Computed values

cubic BaSr3Pd in Pm-3m, potassium dopant on a barium site (KBa), 1 in 8 | GGA-PBEsol | electronic DOS in a window of about ±0.4 eV centered on the Fermi energy: 0.860 states/eV per atom
orthorhombic Ca2MgO3 in Immm, (100) surface plane, 9.7 Å film | r²SCAN | ionization potential: 3.9 eV
rhombohedral Ge3Si4 in R-3m, neutral germanium self-interstitial (Ge_i), 42-atom cell, Si-rich | HSE (remark: doubtful: it includes the strain energy of another functional's geometry) | formation energy: 4.0 eV
monoclinic lithium orthotantalate in P2/c, neutral lithium vacancy (VLi) (site 1 of 6), 48-atom cell | r²SCAN | average outward displacement of the defect's nearest neighbors: 0.092 Å | largest displacement magnitude among host-lattice atoms: 0.200 Å
trigonal WMoSSe2Te in P3m1, neutral antisite selenium on the tellurium sublattice (SeTe) (site 1 of 2), 48-atom cell | r²SCAN+rVV10 | calculated HOMO-LUMO gap: 0.000 eV
Ca4LaY3Ir4Zn4 in C2 | r²SCAN+SOC | electronic DOS in a window of about ±0.4 eV centered on the Fermi energy: 0.606 states/eV per atom
rock-salt GaN in Fm-3m | HISS | calculated widest DOS gap near the Fermi level EF: 2.472 eV | calculated HOMO-LUMO gap: 2.472 eV [lab value: GaN (P63mc): band gap 3.34 eV]
orthorhombic Cu3SbS4 in Pmn21, zinc dopant on a copper site (ZnCu) (site 1 of 2), 1 in 12 | r²SCAN+SOC | electronic DOS in a window of about ±0.4 eV centered on the Fermi energy: 0.306 states/eV per atom
AgBC4N4 in P-43m, As substituting for C, 1 in 16 | DFT-LDA | total magnetic moment per cell: 1.016 Bohr magnetons | maximum spin magnetic moment on a single atom: 0.180 Bohr magnetons
tetragonal Ag3CuAl3 in I4mm, (110) surface plane, 6.3 Å film | vdW-DF-cx | workfunction: 4.3 eV
monoclinic Al2NP in Cm, (010) surface plane, 8.7 Å film | GGA-PBEsol | calculated band gap: 1.2 eV
monoclinic In3PAs2 in Cm | r²SCAN | a-axis length: 15.83 Å | unit-cell parameter b: 4.265 Å | lattice parameter c: 10.18 Å
monoclinic Mo2Sb3 in C2/m | r²SCAN | atomic volume: 21 Å^3/atom
monoclinic ZrTeSe4 in P2/m, freestanding sheet, 1 layer | mTASK | ionization potential: 5.7 eV
tetragonal Ag6SnSb in P4/mmm, neutral antimony vacancy (VSb), 32-atom cell, from the pure elements | SCAN+rVV10 (remark: doubtful: it includes the strain energy of another functional's geometry) | formation energy: 1.3 eV
tetragonal La2Cu4Ga3Sn in P-4m2, neutral antisite tin on the gallium sublattice (SnGa) (4-fold site), 30-atom cell, from the pure elements | r²SCAN | formation energy: 0.1 eV
Cu3Au-type MnPt3, (311) surface plane, 4.7 Å film | r²SCAN | magnetic moment per atom: 1.1 μ_B/atom
monoclinic Mg4Cu8Si4S4SbTe11 in Cm | r²SCAN | a-axis length: 13.96 Å | unit-cell parameter b: 16.86 Å | lattice parameter c: 8.427 Å
orthorhombic gallium vanadate in Cmcm, tin dopant on a gallium site (Sn_Ga), 1 in 6 | r²SCAN | a-axis length: 5.636 Å | unit-cell parameter b: 8.212 Å | lattice parameter c: 6.106 Å | mean distance between the dopant and its 6 nearest neighbours: 2.094 Å | ΔV/V (per-atom volumes): 2.802 %
Mn2TiS4 in C2/m, (010) surface, 6.6 Å film | r²SCAN | magnetic moment per atom: 1.4 μ_B/atom
Sr4IrO6 in R-3c, P substituting for O, 1 in 24 | HSE (remark: doubtful) | calculated widest DOS gap near the Fermi level EF: 1.346 eV | calculated HOMO-LUMO gap: 1.209 eV | total magnetic moment per cell: 1 Bohr magnetons | maximum spin magnetic moment on a single atom: 0.683 Bohr magnetons
Y4GaTeSe2 in P2/m, neutral Y vacancy (next to 1 Ga, 3 Se and 2 Te), 32-atom cell | DFT-LDA | electronic DOS in a window of about ±0.4 eV centered on the Fermi energy: 0.392 states/eV per atom
Cr5S8 in C2/m, neutral N interstitial, 26-atom cell | GGA-PBEsol (remark: not the ground state) | electronic DOS in a window of about ±0.4 eV centered on the Fermi energy: 0.475 states/eV per atom | spin polarisation in the vicinity of the Fermi level: 33.24 % | total magnetic moment per cell: 23 Bohr magnetons | maximum spin magnetic moment on a single atom: 2.396 Bohr magnetons
WPd3, (100) thin film, about 9 Å thick ({0001} on the underlying hexagonal axes) | HSE | calculated band gap: 0.0 eV